Calculated properties

formula; space group; functional; remark; result; observed
tetragonal ZrTiSi; #139; DFT (r2SCAN); -; "calculated density 5.271 g/cm^3; average nearest-neighbor distance 2.710 angstrom; cell parameter a 3.779 angstrom; unit-cell edge length c 14.76 angstrom; minimum nearest-neighbour distance for Ti 2.672 angstrom"; -
orthorhombic Li2AgAuTiS4; #23; DFT (r2SCAN); -; "calculated density 4.386 g/cm^3; average nearest-neighbor distance 2.392 angstrom; cell parameter a 5.818 angstrom; lattice parameter b 5.961 angstrom; unit-cell edge length c 10.80 angstrom; mean nearest-neighbour (NN) distance of silver for a coordination number of 4 2.545 angstrom"; -
Ca3ZnO4; Pm-3m; DFT (PBEsol); -; "calculated density 4.077 g/cm^3; average nearest-neighbor distance 2.334 angstrom; cell parameter a 4.667 angstrom; mean nearest-neighbour (NN) distance of calcium for a coordination number of 6 2.334 angstrom; mean nearest-neighbour (NN) distance of zinc for a coordination number of 6 2.334 angstrom"; -
WTiS2Se2; R3m; r2SCAN+rVV10; -; "calculated density 6.296 g/cm^3; average nearest-neighbor distance 2.458 angstrom; cell parameter a 3.315 angstrom; unit-cell edge length c 37.72 angstrom; mean distance d_avg of the 6 nearest atoms from the Ti site 2.476 angstrom"; -
cubic BaSrMnTeO6; #216; hybrid DFT (HSE06); not the ground state; "calculated density 6.210 g/cm^3; average nearest-neighbor distance 2.134 angstrom; cell parameter a 8.136 angstrom; mean nearest-neighbour (NN) distance of barium for a coordination number of 12 2.879 angstrom; mean nearest-neighbour (NN) distance of strontium for a coordination number of 12 2.879 angstrom"; -
tetragonal MnZnSi; #129; DFT (r2SCAN); not the ground state; "calculated density 5.966 g/cm^3; average nearest-neighbor distance 2.452 angstrom; cell parameter a 3.723 angstrom; unit-cell edge length c 5.959 angstrom; mean distance d_avg of the 9 nearest atoms from the Si site 2.539 angstrom"; -
cubic Pt2Au; #227; DFT (r2SCAN); -; "calculated density 19.07 g/cm^3; average nearest-neighbor distance 2.775 angstrom; cell parameter a 7.422 angstrom; mean distance d_avg of the 6 nearest atoms from the Pt site 2.624 angstrom"; -
KSnGaF6; P312; DFT (r2SCAN); -; "calculated density 3.987 g/cm^3; average nearest-neighbor distance 2.039 angstrom; cell parameter a 5.826 angstrom; unit-cell edge length c 4.840 angstrom; mean distance d_avg of the 6 nearest atoms from the K site 2.526 angstrom"; -
rhombohedral Hf2InN; #166; DFT (r2SCAN); -; "calculated density 12.04 g/cm^3; average nearest-neighbor distance 2.456 angstrom; cell parameter a 3.225 angstrom; unit-cell edge length c 22.32 angstrom; minimum nearest-neighbour distance for In 3.089 angstrom"; -
triclinic LuMoO4F; #2; hybrid DFT (HSE06); -; "calculated density 5.270 g/cm^3; average nearest-neighbor distance 1.870 angstrom; cell parameter a 5.738 angstrom; lattice parameter b 6.014 angstrom; unit-cell edge length c 7.045 angstrom; mean distance d_avg of the 2 nearest atoms from the F site 2.174 angstrom"; -
monoclinic CuCdInS3; #8; DFT (r2SCAN); -; "calculated density 4.745 g/cm^3; average nearest-neighbor distance 2.373 angstrom; cell parameter a 13.28 angstrom; lattice parameter b 3.999 angstrom; unit-cell edge length c 5.631 angstrom; β angle of the conventional unit cell 115.1 deg"; -
BaYZn4; Immm; DFT (r2SCAN); -; "calculated density 5.681 g/cm^3; average nearest-neighbor distance 2.759 angstrom; cell parameter a 4.073 angstrom; lattice parameter b 8.199 angstrom; unit-cell edge length c 8.540 angstrom; mean distance d_avg of the 12 nearest atoms from the Ba site 3.412 angstrom"; -
tetragonal TiCu4Al3; #139; DFT (r2SCAN); -; "calculated density 6.006 g/cm^3; average nearest-neighbor distance 2.545 angstrom; cell parameter a 4.034 angstrom; unit-cell edge length c 13.01 angstrom; mean distance d_avg of the 14 nearest atoms from the Cu site 2.761 angstrom"; -
cubic MgScZn2; #225; DFT (r2SCAN); -; "calculated density 4.756 g/cm^3; average nearest-neighbor distance 2.831 angstrom; cell parameter a 6.537 angstrom; mean distance d_avg of the 8 nearest atoms from the Zn site 2.831 angstrom"; -
trigonal CoNi3Cu8; #164; DFT (r2SCAN); -; "calculated density 9.232 g/cm^3; average nearest-neighbor distance 2.493 angstrom; cell parameter a 4.993 angstrom; unit-cell edge length c 6.195 angstrom; mean nearest-neighbour (NN) distance of nickel for a coordination number of 12 2.502 angstrom; mean nearest-neighbour (NN) distance of cobalt for a coordination number of 12 2.506 angstrom"; -
rhombohedral BaAsH; #160; DFT (r2SCAN); -; "calculated density 4.479 g/cm^3; average nearest-neighbor distance 1.999 angstrom; cell parameter a 5.021 angstrom; unit-cell edge length c 10.86 angstrom; As-site bond distance averaged over the first neighbor shell 1.544 angstrom"; -
trigonal InGaAlSb3; #156; DFT (r2SCAN); -; "calculated density 5.131 g/cm^3; average nearest-neighbor distance 2.690 angstrom; cell parameter a 4.443 angstrom; unit-cell edge length c 10.92 angstrom; mean distance d_avg of the 4 nearest atoms from the Sb site 2.725 angstrom"; -
orthorhombic ScZr4Ga; #65; DFT (r2SCAN); -; "calculated density 6.114 g/cm^3; average nearest-neighbor distance 3.038 angstrom; cell parameter a 4.472 angstrom; lattice parameter b 14.19 angstrom; unit-cell edge length c 4.104 angstrom; mean distance d_avg of the 12 nearest atoms from the Ga site 3.132 angstrom"; -
orthorhombic Ti3Pt2PdIn2Al; #38; DFT (r2SCAN); -; "calculated density 9.789 g/cm^3; average nearest-neighbor distance 2.639 angstrom; cell parameter a 3.179 angstrom; lattice parameter b 12.85 angstrom; unit-cell edge length c 7.446 angstrom; mean distance d_avg of the 12 nearest atoms from the In site 2.951 angstrom"; -
B19 TiPd; Pmma; DFT (PBEsol); -; "calculated density 8.485 g/cm^3; average nearest-neighbor distance 2.705 angstrom; cell parameter a 4.525 angstrom; lattice parameter b 2.759 angstrom; unit-cell edge length c 4.837 angstrom; mean distance d_avg of the 12 nearest atoms from the Ti site 2.787 angstrom"; a = 4.55 Å (powder, X-ray diffraction, on the paper's own axes)
tetragonal Hf3Ru2Au; #123; DFT (r2SCAN); -; "calculated density 14.57 g/cm^3; average nearest-neighbor distance 2.822 angstrom; cell parameter a 3.223 angstrom; unit-cell edge length c 10.25 angstrom; mean distance d_avg of the 8 nearest atoms from the Au site 2.948 angstrom"; -
monoclinic K2PbTiTe4; #10; DFT (r2SCAN); -; "calculated density 5.114 g/cm^3; average nearest-neighbor distance 3.055 angstrom; cell parameter a 7.833 angstrom; lattice parameter b 4.333 angstrom; unit-cell edge length c 8.412 angstrom; β angle of the conventional unit cell 106.3 deg"; -
orthorhombic V6RuMo; #38; DFT (r2SCAN); -; "calculated density 7.757 g/cm^3; average nearest-neighbor distance 2.546 angstrom; cell parameter a 4.265 angstrom; lattice parameter b 6.013 angstrom; unit-cell edge length c 8.391 angstrom; mean distance d_avg of the 8 nearest atoms from the Ru site 2.597 angstrom"; -
tetragonal DyPtSi3; #107; DFT (PBEsol); -; "calculated density 8.593 g/cm^3; average nearest-neighbor distance 2.512 angstrom; cell parameter a 4.208 angstrom; unit-cell edge length c 9.642 angstrom; mean distance d_avg of the 5 nearest atoms from the Pt site 2.381 angstrom"; -
monoclinic Cs2KRbAg2P2; #6; DFT (r2SCAN); -; "calculated density 4.277 g/cm^3; average nearest-neighbor distance 2.989 angstrom; cell parameter a 6.409 angstrom; lattice parameter b 6.149 angstrom; unit-cell edge length c 6.873 angstrom; β angle of the conventional unit cell 106.7 deg"; -
tetragonal MnIr2Al3; #123; DFT (PBEsol); -; "calculated density 11.08 g/cm^3; average nearest-neighbor distance 2.554 angstrom; cell parameter a 2.947 angstrom; unit-cell edge length c 8.974 angstrom; mean distance d_avg of the 8 nearest atoms from the Ir site 2.582 angstrom"; -
monoclinic ZnCd3S2Te2; #8; DFT (r2SCAN); -; "calculated density 5.317 g/cm^3; average nearest-neighbor distance 2.532 angstrom; cell parameter a 14.26 angstrom; lattice parameter b 4.296 angstrom; unit-cell edge length c 7.493 angstrom; β angle of the conventional unit cell 100.8 deg"; -
monoclinic Ga2B2N3As; #8; DFT (r2SCAN); -; "calculated density 5.458 g/cm^3; average nearest-neighbor distance 1.743 angstrom; cell parameter a 11.46 angstrom; lattice parameter b 3.092 angstrom; unit-cell edge length c 5.397 angstrom; β angle of the conventional unit cell 117.9 deg"; -
tetragonal Pt2Al3; #139; DFT (r2SCAN); -; "calculated density 10.62 g/cm^3; average nearest-neighbor distance 2.616 angstrom; cell parameter a 3.303 angstrom; unit-cell edge length c 13.51 angstrom; mean distance d_avg of the 8 nearest atoms from the Pt site 2.670 angstrom"; Pt2Al3 (phase not stated): density = 9.862 g/cm³ (phase stable below 1794 K, X-ray)
CsPbGaCl6; P312; DFT (r2SCAN); -; "calculated density 3.248 g/cm^3; average nearest-neighbor distance 2.566 angstrom; cell parameter a 7.015 angstrom; unit-cell edge length c 7.469 angstrom; mean distance d_avg of the 6 nearest atoms from the Ga site 2.387 angstrom"; -
Pt3In2S2; R-3m; DFT (r2SCAN); -; "calculated density 10.79 g/cm^3; average nearest-neighbor distance 2.477 angstrom; cell parameter a 5.907 angstrom; unit-cell edge length c 13.44 angstrom; mean distance d_avg of the 2 nearest atoms from the Pt site 2.325 angstrom"; -
rhombohedral BaSrTe2O8; #148; DFT (r2SCAN); -; "calculated density 4.940 g/cm^3; average nearest-neighbor distance 1.974 angstrom; cell parameter a 5.604 angstrom; unit-cell edge length c 22.55 angstrom; mean distance d_avg of the 4 nearest atoms from the Te site 1.822 angstrom"; -